Simulation summary

Compound; Space group; Case; Theory; Remark; Result; observed
Zn3As2; P42/nmc; on the r2SCAN structure; HISS; -; calculated least direct gap 0.88 eV; Zn3As2 (I41/acd): band gap 1.0 eV
sulvanite-type Cu3NbSe4; -; -; optB86b-vdW; -; lattice constant a 5.629 Å; a = 5.655 Å (powder XRD)
ZrAu2; I4/mmm, #139; -; MS2; -; volume 18.3 Å³/atom; -
NbSe3; P21/m, #11; -; r2SCAN+D4; -; formation energy -0.80 eV/atom; -
ZnBr2; I41/acd, #142; -; BEEF-vdW; -; calculated least direct gap 3.28 eV; -
ilmenite NiTiO3; -; -; r2SCAN+D4; with HSE06's ε∞; highest phonon at Γ with LO-TO splitting 804 cm⁻¹; -
δ′-LiAl3; Pm-3m; -; GGA-PBEsol; -; "elastic constant C33 136 GPa; elastic constant C44 41.8 GPa; elastic constant C66 41.8 GPa"; -
NaV2O4; C2/c, #15; -; r2SCAN+U; -; "lattice constant a 11.641 Å; lattice constant b 5.992 Å; lattice constant c 4.936 Å; cell angle β 104.92 degrees"; -
spinel ZnFe2O4; -; -; HSE06; -; highest phonon at Γ with LO-TO splitting 679 cm⁻¹; -
ilmenite-type NaBiO3; -; -; r²SCAN; -; formation energy -1.26 eV/atom; -
rutile-type IrO2; -; -; vdW-DF3-opt2; -; "lattice constant a 4.496 Å; lattice constant c 3.175 Å"; a = 4.49, c = 3.14 Å (rutile)
Cs2AgBiCl6 double perovskite; -; -; GGA-PBE; -; lattice constant a 10.947 Å; a = 10.775 Å (powder X-ray diffraction at room temperature)
TiOBr; Pmmn, #59; on the r2SCAN+U+rVV10 structure; HISS; -; calculated least direct gap 3.65 eV; band gap 1.65 eV (bulk)
skutterudite LaRu4P12; -; -; revTPSS; -; "elastic constant C33 308 GPa; elastic constant C44 103 GPa; elastic constant C66 103 GPa"; -
Cs2AgVS4; Fddd, #70; -; RPBE; -; volume 36.1 Å³/atom; volume 30.87 Å³/atom (diffraction)
zincblende AlAs; F-43m, #216; -; r²SCAN; -; TO phonon at Γ 358 cm⁻¹; zone-centre TO phonon 364 cm⁻¹ (zincblende)
HoNiSb; F-43m; -; PBE+U; -; volume 21.4 Å³/atom; volume 20.46 Å³/atom (diffraction)
cotunnite-type SnCl2; Pnma; on the r2SCAN+rVV10 structure; diffusion Monte Carlo; -; cohesive energy 3.11 eV per atom; cohesive energy 207.9 kcal/mol (atomization energy from thermochemical data)
GdAlO3 perovskite; Pnma; -; revPBE+D3; -; "lattice constant a 5.314 Å; lattice constant b 7.448 Å; lattice constant c 5.247 Å"; a = 5.305, b = 7.449, c = 5.254 Å (295 K, diffraction, on the paper's own axes)
ZrSnS3; Pnma, #62; -; BLYP; "it relaxed far from the starting structure; without LO-TO splitting"; highest zone-center phonon 304 cm-1; highest zone-centre phonon 331.5 cm⁻¹ (single crystal, 5 K, Raman)
YInO3; P63cm; -; HSE06+D3; of the electrons alone, at long wavelengths; "refractive index 1.94; birefringence 0.0242"; -
KTaO3; Pm-3m; -; revPBE+D3; -; volume 12.9 Å³/atom; volume 12.69 Å³/atom (298 K, diffraction)
BaZnOS; Cmcm; on the r2SCAN structure; r2SCAN with spin-orbit coupling; -; calculated band gap 2.68 eV; band gap 3.9 eV (powder, diffuse reflectance)
Yb2CdS4; Fd-3m; -; RPBE; -; volume 26.1 Å³/atom; volume 24.24 Å³/atom (diffraction)